| Crystal | Symmetry | System | Functional | Remark | Result | expt. |
|---|---|---|---|---|---|---|
| cubic PtAl₂ | #225 | on the lattice of Al2Cu | PET-OMat-S (machine-learned potential) | - | polycrystalline longitudinal sound velocity 4.903 km/s; transverse sound velocity vt of the polycrystalline aggregate 1.505 km/s; Debye temperature (elastic) 202.5 K | - |
| orthorhombic MgAg₂GeS₄ | #40 | - | MACE-MPA-0+D3(BJ) (machine-learned potential) | - | Voigt–Reuss–Hill shear modulus 12.79 GPa; isotropic Young's modulus in the Voigt–Reuss–Hill (VRH) scheme 35.79 GPa; frequency of the highest optical mode at Γ in the computed cell 394.0 1/cm; energy relative to the I4̄ ordering 12.04 meV/atom | - |
| cubic ordered Ba₀.₂₅Sr₀.₇₅ | #225 | - | DFT-r2SCAN | - | bulk elastic modulus 11 GPa | - |
| tetragonal VHfCu₂O₄ | #123 | - | LAK | doubtful: it includes the strain energy of another functional's geometry | heat of formation -1.84 eV/atom | - |
| tetragonal SnCu₂MgS₄ | #82 | - | PBE+D3(BJ) | - | calculated band gap Eg 0.52 eV | SnCu2MgS4 (I-4): band gap 1.55 eV (film, optical absorption) |
| orthorhombic MnLiPO₄ | #62 | +3% uniaxial strain along [001] | PBEsol+U | not the ground state | harmonic mean of the directional hole effective masses 2.286 m₀; largest on-site spin moment 4.677 μB | unstrained MnLiPO4 (olivine, Pnma): ordered moment 5.2 μB (for Mn, neutron diffraction) |
| orthorhombic ordered W₀.₂₅Mo₀.₇₅N | #42 | - | PET-MAD-S 1.6 (machine-learned potential) | without LO-TO splitting | top zone-centre optical mode 552 1/cm | - |
| rhombohedral Be₃Cd₂S₄Te | #160 | - | DFT (LDA) | - | calculated band gap Eg 0.00 eV | - |
| B1 LiF | - | - | GW (G₀W₀@LDA) | - | calculated band gap Eg 14.08 eV | band gap 13.7 eV (rock salt, mostly low-temperature values) |
| orthorhombic Ta₂CoCdO₇ | #46 | - | PBE+U | - | V/N 12.9 Å³ per atom | - |
| rhombohedral SnTi₂PbO₆ | #155 | - | DFT-PBE | doubtful | effective mass of electrons 0.76 m₀ | - |
| orthorhombic Al₃PAs₂ | #44 | - | PBEsol+D3(BJ) | without LO-TO splitting | top zone-centre optical mode 438 1/cm | - |
| CuAu-ordered Ga₀.₅Al₀.₅N | - | - | HSE03 | - | calculated band gap Eg 4.11 eV | - |
| orthorhombic PtK₂SeS | #47 | - | PBE0@PBE | - | calculated minimum direct energy gap 3.501 eV | - |
| RbCdScN2 | P-4m2 | - | DFT-PBE | - | harmonic mean of the directional hole effective masses 1.627 m₀; Voigt–Reuss–Hill shear modulus 17.25 GPa; isotropic Young's modulus in the Voigt–Reuss–Hill (VRH) scheme 45.88 GPa; elastic constant C11 102.3 GPa; elastic constant C12 56.02 GPa | - |
| rock-salt TaC | #225 | -1.6% biaxial strain in the (001) plane | PET-OMAD-S (machine-learned potential) | without LO-TO splitting | top zone-centre optical mode 619 1/cm | - |
| orthorhombic BiBaO₂Cl | #63 | - | DFT (LDA) | without LO-TO splitting | top zone-centre optical mode 560 1/cm | - |
| PbZnS2 | R-3m | - | PET-MAD-S 1.6 (machine-learned potential) | - | minimum optical phonon frequency ω_min at the Γ point (imaginary modes negative) -30.42 1/cm | - |
| CdZnSSe | P3m1 | - | DFT-PBEsol | - | V/N 23.5 Å³ per atom | - |
| ZrGe2SiO8 | C2/m | - | DFT (LDA) | - | V/N 9.5 Å³ per atom | - |
| tetragonal InCaRbP₂ | #115 | -2.4% biaxial strain in the (001) plane | PBEsol+D3(BJ) | - | V/N 30.6 Å³ per atom | - |
| rhombohedral ZnSe | #160 | +1.5% biaxial strain in the (0001) plane | DFT-PBEsol | - | effective mass of electrons 0.09 m₀ | unstrained ZnSe (zincblende): electron mass 0.17 m_e (density-of-states) |
| orthorhombic CuMgO₂ | #38 | - | DFT (LDA) | - | DOS near EF (about ±0.2 eV) 0.407 states/eV per atom; average Fermi velocity 3.393 10⁵ m/s | - |
| monoclinic HfGe₂SiO₈ | #6 | +0.8% biaxial strain in the (001) plane | SevenNet-0 (machine-learned potential) | - | elastic strain energy 1.363 meV/atom; average in-plane normal stress (+ tensile, − compressive) 2.728 GPa | - |